DFT results

Crystal & Space group & Theory & V/N [A^3/atom] & experiment \\
\hline
Y4Si3 & I-43d, #220 & DFT (r2SCAN) & 24.3 & - \\
KGe & I4_1/acd, #142 & DFT (r2SCAN) & 31.3 & KGe (P-43n): volume = 32.65 Å³/atom (296 K, diffraction) \\
Rb2GeSe3 & C2/m, #12 & hybrid DFT (HSE06) & 36.0 & volume = 33.99 Å³/atom (diffraction) \\
Ti2Nb2C3 & R-3m, #166 & DFT (PBEsol) & 11.6 & - \\